Simulation summary

| formula | symmetry | system | theory | remark | atomic volume [Å³ per atom] | experiment |
|---|---|---|---|---|---|---|
| Cs₂PdCl₄ (cesium tetrachloropalladate(II)) | P4/mmm, no. 123 | - | GGA-PBE | - | 39.2 | volume 36.76 Å³/atom (diffraction) |
| AlB2-type zirconium diboride | P6/mmm, no. 191 | -1.2% biaxial strain parallel to (0001) | PET-MAD-S 1.6 (machine-learned potential) | - | 10.1 | unstrained ZrB2 (P6/mmm): volume 10.18 Å³/atom (diffraction) |
| 4H-silicon carbide | P6₃mc, no. 186 | under uniaxial strain of +2.4% in the [1-100] direction | GGA-PBEsol | - | 10.5 | unstrained SiC (24-layer polytype, R3m): volume 10.37 Å³/atom (diffraction) |
| intermetallic Nd₂Zn₃Tl₃ | Pmmm, no. 47 | -1.6% biaxial strain parallel to (010) | PET-OMat-S (machine-learned potential) | - | 24.2 | - |
| La₄Ti₃O₁₂ (lanthanum titanium oxide) | R-3, no. 148 | - | r²SCAN+D3(BJ) | - | 12.2 | volume 12.33 Å³/atom (diffraction) |
| HP3-silicon disulfide | - | +1.6% biaxial strain parallel to (001) | r²SCAN | - | 22.7 | unstrained SiS2 (I-42d): volume 21.34 Å³/atom (diffraction) |
| L10 PtZn | P4/mmm, no. 123 | - | LDA | - | 13.5 | volume 14.40 Å³/atom (diffraction) |
| WRuN (tungsten ruthenium nitride) | P4/nmm, no. 129 | under uniaxial strain of -1.2% in the [100] direction | PET-OMat-S (machine-learned potential) | - | 11.6 | - |
| CoPt2Ni | Cmmm | +0.75% biaxial strain in the (100) plane | EAM (force field) | not the ground state | 12.8 | - |
| Al6Sb5As | Pm | -1.5% uniaxial strain along [100] | GGA-PBEsol | - | 28.0 | - |
| rutile titanium dioxide | - | under uniaxial strain of +2% in the [001] direction | GFN1-xTB (tight binding) | - | 9.3 | unstrained TiO2 (P42/mnm): volume 10.41 Å³/atom (diffraction) |
| GaAlAsSb | P3m1 | at 4 GPa | GGA-PBEsol | - | 24.3 | - |
| intermetallic FePtCo | P3m1, no. 156 | - | EAM (force field) | - | 12.3 | - |
| K₄Ag₂AsBi | Amm2, no. 38 | +3% biaxial strain parallel to (001) | PET-MAD-S 1.6+D3(BJ) (machine-learned potential) | - | 32.8 | - |
| YFeNi₄Se₈ (yttrium iron nickel selenide) | F-43m, no. 216 | at 1.5 GPa | MACE-MPA-0 (machine-learned potential) | - | 20.3 | - |
| ordered AlP₀.₅As₀.₅ | P-4m2, no. 115 | - | PET-OMAD-S+D3(BJ) (machine-learned potential) | - | 21.1 | - |
| HfTiC | R3m | -1% biaxial strain in the (0001) plane | GGA-PBE | - | 14.6 | - |
| CGeSi₄ | P3m1, no. 156 | - | PET-MAD-S 1.6 (machine-learned potential) | - | 17.1 | - |
| L12 NbZn₃ | - | - | PET-OMat-S (machine-learned potential) | - | 15.3 | volume 15.22 Å³/atom (diffraction) |
| LaGeNO2 | Pmma | - | r²SCAN | - | 11.5 | - |
| Mg2Hg4Se3Te3 | P3m1 | - | GGA-PBE | - | 32.8 | - |
| tetragonal PbVO₃ | - | AFM, alternating (110) planes | PBE+D3(BJ) | - | 13.6 | PbVO3 (P4mm): volume 13.45 Å³/atom (90 K, diffraction) |
| wurtzite lithium chloride | - | at 1 GPa | PET-MAD-S 1.6 (machine-learned potential) | - | 19.8 | LiCl (Fm-3m) at ambient pressure: volume 17.00 Å³/atom (diffraction) |
| Ir | Im-3m | - | GGA-PBE | - | 15.1 | Ir (Fm-3m): volume 14.15 Å³/atom (diffraction) |